Computed values

ordered inverse spinel zinc orthotitanate | r2SCANh | static relative permittivity: 21 [observed: Zn2TiO4 (alloy, Fd-3m): static permittivity = 20 (dielectric resonator)]
Nb3Te2 (space group #139) | r²SCAN | bulk resistivity times mean free path, ρ0λ: 18.1 10⁻¹⁶ Ω m² | (ρλ)_min (best transport axis): 12.7 10⁻¹⁶ Ω m² | resistivity × electron MFP, worst axis: 127.9 10⁻¹⁶ Ω m² | transport spin polarization (negative if minority spins dominate): 0.00 %
fluorite cadmium(II) fluoride (space group #225) | r²SCAN | net spin moment: 0.0 μ_B/atom
CaCu5-type SrCu5(10-10) surface (space group #191) | r²SCAN | specific surface energy: 1.1 J/m^2
In3Te (space group #166) | r2SCAN+rVV10 | net spin moment: 0.0 μ_B/atom
La6Fe9Al4As (space group I4/mcm) | r²SCAN | G-modulus: 28 GPa | Young modulus: 74 GPa
Pd4Pt5 (space group #139) | r2SCAN+rVV10 | transport spin polarization (negative if minority spins dominate): -4 % | Fermi velocity (RMS average): 3.93 10⁵ m/s | minimum plasma frequency over all directions: 6.69 eV | bulk resistivity times mean free path, ρ0λ: 5.2 10⁻¹⁶ Ω m² | (ρλ)_min (best transport axis): 5.2 10⁻¹⁶ Ω m² | resistivity × electron MFP, worst axis: 5.3 10⁻¹⁶ Ω m²
rock-salt TaC (space group Fm-3m) | r²SCAN | logarithmic average phonon frequency ω_log in r2SCAN: 19.8 meV | λL (clean limit, r2SCAN): 33 nm | r2SCAN superconducting coherence length in the clean limit: 58 nm | spread of SC gap Δ(k) over the FS, r2SCAN: 26 % | λep⟨(ħω)²⟩ with the r²SCAN functional: 1236 meV²
ilmenite-type calcium tin oxide | HSE06 with spin-orbit coupling where it matters, at 300 K | density of states effective mass for electrons mde with the HSE06 hybrid functional: 0.38 m_0
Sc3N2S (space group P63/mmc), (10-12) surface | r2SCAN+rVV10 | specific surface energy: 1.8 J/m^2
Sr2NI (space group R-3m) | r2SCAN+rVV10 | V/N: 27 Å³ per atom [observed: volume = 26.83 Å³/atom (diffraction)]
Mg3TeO6 (magnesium orthotellurate) (space group #148) | r²SCAN | V/N: 11 Å³ per atom
ordered Ga0.25Al0.75As(100) surface (space group #215) | r²SCAN | specific surface energy: 1.2 J/m^2
hexagonal zinc metatitanate | Boltzmann equation in r2SCAN+U+rVV10 | relative contribution of phonon coherences to the lattice thermal conductivity at room temperature (BTE, r2SCAN+U): 7.28 % | lowest directional κL at room temperature (r2SCAN+U, phonon BTE): 6.21 W/m·K | ratio of maximum to minimum directional lattice thermal conductivity at room temperature from the Boltzmann transport equation with r2SCAN+U: 1.20 | r2SCAN+U BTE mode-averaged phonon linewidth normalized by frequency at room temperature: 2.84 % | orientation-averaged phonon thermal conductivity at room temperature calculated with vdW-corrected r²SCAN+U: 7.04 W/m·K
CrB-type YGe | r²SCAN | energy width of the hyperbolic regime: 0.46 eV | CIELAB chroma: 5 | lightness L*: 71 | a*: -2 | yellowness (b*): -4 | minimum principal-axis plasma energy ħω_p,min: 1.99 eV
CuAu2AsSe4 (space group #82) | r2SCAN+rVV10 | heat of formation: 0.0 eV per atom
Fe5Co (space group P4/mmm), (116) surface | r²SCAN | specific surface energy: 2.7 J/m^2
ZnMnAl4Se8 (space group #81) | r2SCAN+rVV10 | V/N: 24 Å³ per atom
YRh2Si (space group Fm-3m), (331) surface | r²SCAN (remark: perhaps lowered by a distortion) | specific surface energy: 0.9 J/m^2
Pr5Si4 (space group P41212), no spin | r²SCAN | density: 5.58 g/cm^3 | DOS at EF: 0.887 per eV per atom [observed: Pr5Si4 (P41212): density = 5.829 g/cm³ (X-ray)]
half-Heusler TiPtSn (space group #216) | HSE06 | calculated smallest direct band-gap energy Eg,dir: 2.21 eV | density: 10.24 g/cm^3 | energy above the convex hull of competing phases: -257 meV atom⁻¹
Zr3ZnN(130) surface (space group #63) | r²SCAN | specific surface energy: 1.8 J/m^2
Sr2Zn2As3 (space group C2/m) | r²SCAN | optical dielectric constant: 11.14 | minimum optical phonon frequency at q = 0: 63 1/cm | maximum zone-center phonon frequency with LO-TO splitting: 241 1/cm | mean polar phonon frequency: 138 1/cm | minimum principal static dielectric constant εs,min: 17.76
ZrSiTe4 (space group #36) | vdW-DF3-opt2 | net spin moment: 0.0 μ_B/atom